Calculated properties

As measured, bulk Si (Fd-3m) has a smallest direct gap of 3.5 eV (single crystal, approximate). When the (111) diamond cubic elemental silicon surface (12.6 Å film, hydrogen-capped) is calculated with HSE06 hybrid DFT, the calculated lowest direct bandgap is 2.390 eV.
Experiment gives bulk AlSb (F-43m) a smallest direct gap of 2.3 eV. When the (11-20) wurtzite aluminium antimonide surface (4.4 Å film) is calculated with HSE06@PBE, the calculated lowest direct bandgap is 2.202 eV.
In the lab, LaScO3 (Pnma) shows a band gap of 6.0 eV (onset of optical conductivity). We ran DFT (PBEsol) on lanthanum scandium oxide (space group P6_3/mmc, no. 194) and found that its calculated lowest direct bandgap is 3.389 eV.
We ran HSE06@PBE on hafnium(IV) silicate (space group F-43m, no. 216) and found that its calculated lowest direct bandgap is 6.349 eV.